Calculated properties

compound & symmetry & system & method & remark & result & experiment \\
\hline
Se2Te4W3 & P-6m2 & - & r2SCAN+rVV10 & - & atomic volume 24.7 Å³/atom & - \\
Sc5SeP4 & R-3m & - & MACE-MPA-0 (machine-learned potential) & - & wavenumber of the lowest-lying optical phonon at the Brillouin zone centre (negative if imaginary) 91.27 cm⁻¹ & - \\
wurtzite zinc telluride & - & uniaxial strain ε = -1% along [11-20] & HSE06 & - & cell parameter a 4.336 Å; c-axis lattice parameter 7.139 Å; ρ_calc 5.553 g/cm^3; average nearest-neighbor distance 2.652 Å; shortest Te nearest-neighbour distance 2.652 Å; longest Te–neighbour distance in the first coordination sphere 2.664 Å & unstrained ZnTe (F-43m): density = 5.54 g/cm³ (286 K); unstrained ZnTe (wurtzite, P63mc): a = 4.31, c = 7.09 Å (298 K) \\
Ca2H4Pd & I4/mmm & - & PBEsol & - & formation energy per atom -0.60 eV per atom & - \\
CoNi8 & I4/mmm & - & r2SCAN & - & average DOS within approximately ±0.2 eV of the Fermi level 1.034 states/eV per atom; spin polarization near EF -72.63 %; largest local magnetic moment (spin contribution) 2.005 μ_B & - \\
C14H8CuAs6O2 & P-1 & under 3 GPa pressure & r2SCAN+D3(BJ) & - & ρ_calc 3.303 g/cm^3; average nearest-neighbor distance 1.333 Å; mean first-shell distance at the As site 1.836 Å & - \\
GeNiO2 & P1 & under 4 GPa pressure & SOGGA11-X & doubtful & calculated direct band gap 2.115 eV & - \\
silver arsenate & R3c & - & CAM-B3LYP & - & calculated Eg 4.48 eV & Ag3AsO4 (P-43n): band gap = 1.55 eV (powder, diffuse reflectance) \\